Computed values

| Compound | Space group | Case | Method | Remark | Result | experimental value |
|---|---|---|---|---|---|---|
| SnGeSb2Te5 | Cm | Cl substituting for Te (site 2 of 5), 1 in 20 | r2SCAN+rVV10 | doubtful: it includes the strain energy of another functional's geometry | substitution energy -1.1 eV | - |
| FeCo | - | (110) film, about 8 Å thick, with Al for the outermost Co | GGA-PBE | - | net magnetic moment 1.5 μB per atom | - |
| Hf2SnSiO8 | I-4m2, tetragonal | neutral Si vacancy, supercell size: 48 atoms | r²SCAN | - | net spin moment of the cell 4 μB; largest spin moment on one atom 0.732 μB | - |
| orthorhombic Cu2GeSe3 | Imm2, orthorhombic | - | GGA-PBEsol | - | volume 21 Å³ per atom | Cu2GeSe3 (Cc): volume = 21.48 Å³/atom (293 K, diffraction) |
| (11-20)-oriented Be2Co4GaGe surface | R-3m, rhombohedral | film 3.8 angstroms in thickness | GGA-PBEsol | - | work function 4.9 eV | - |
| MgCdZn2O4 | Amm2 | - | GGA-PBEsol | - | volume 13 Å³ per atom | - |
| (101)-oriented Ir2ZnB2 surface | I4/mmm, tetragonal | film 8.6 angstroms in thickness | GGA-PBEsol | - | mean distance to the nearest neighbour 2.181 Å; distance between the film's outermost nuclei 7.859 Å; shortest distance between two atoms 2.033 Å | - |
| Na2NBr | P-6m2, hexagonal | - | GGA-PBEsol | - | lattice constant a 3.980 Å; lattice constant c 12.03 Å | - |
| (100)-oriented GeSc2Te4 surface | I-4m2, tetragonal | film 5.8 angstroms in thickness | PET-MAD-S 1.6 (machine-learned potential) | - | surface energy 0.2 J/m² | - |
| CrB-type NiB | - | neutral B vacancy, supercell size: 24 atoms | LDA | - | density of states within about 0.4 eV of the Fermi level 0.348 states/eV per atom | - |
| (010)-oriented In3P2Sb surface | Imm2, orthorhombic | film 6.4 angstroms in thickness | GGA-PBE | doubtful: the gap is so narrow that the bands may be crossed or inverted | calculated band gap 0.1 eV | - |
| (11-20)-oriented TiVC2 surface | R-3m, rhombohedral | film 4.5 angstroms in thickness | GGA-PBE | - | surface energy 3.4 J/m² | - |
| WSSe | P-3m1, trigonal | 2D slab, layer count 2 | PBE0@PBE | - | ionization potential 6.2 eV | - |
| KLaRuO4 | I4mm, tetragonal | +3% biaxial strain in the (001) plane | GGA-PBEsol | - | density of states within about 0.4 eV of the Fermi level 0.679 states/eV per atom | - |
| BiSbSe2Te | - | 2D slab | GGA-PBEsol | - | electron affinity 4.8 eV | - |
| ZrTi2Ta2N5 | Immm, orthorhombic | - | GGA-PBE | - | density of states within about 0.4 eV of the Fermi level 0.453 states/eV per atom | - |